Computed values

PBE predicts that CdZn3O4 (space group P3m1) (+1.5% biaxial strain in the (0001) plane, other dimensions held) has a ΔE vs. the undeformed cell of 4.244 meV/atom and an average in-plane stress (tensile positive) of 3.498 GPa.
PBEsol+D3(BJ) predicts that MgPbS₂ (space group R3̄m) has a formation energy of -1.09 eV/atom.
Experimentally, NiSi (Pnma) has a volume of 12.10 Å³/atom (diffraction). PBE predicts that MnP-type NiSi (space group Pnma) has a volume of 12.2 Å³/atom.
PBEsol predicts that YbC6 (space group P63/mmc) (-0.75% biaxial strain in the (0001) plane) has an average DOS within approximately ±0.4 eV of the Fermi level of 0.333 states/eV per atom, a ΔE vs. the undeformed cell of 2.948 meV/atom and an average in-plane stress (tensile positive) of -6.274 GPa.